We ran r2SCANh on Cu2InAlS4 [I-4] and found that its ΔEf is -0.9 eV atom⁻¹.
We ran SCAN on MgZn2Be2Te5 [I-4m2] and found that its V/N is 27 Å³ per atom.
When potassium zirconate (K2ZrO3) [C2/m, No. 12] is calculated with r²SCAN, the V/N is 15 Å³ per atom. As measured, K2ZrO3 (Pnma) has a volume of 18.20 Å³/atom (diffraction).
When chromium molybdate (Cr2Mo3O12) [C2/c, No. 15] is calculated with r²SCAN, the ΔEf is -2.2 eV atom⁻¹.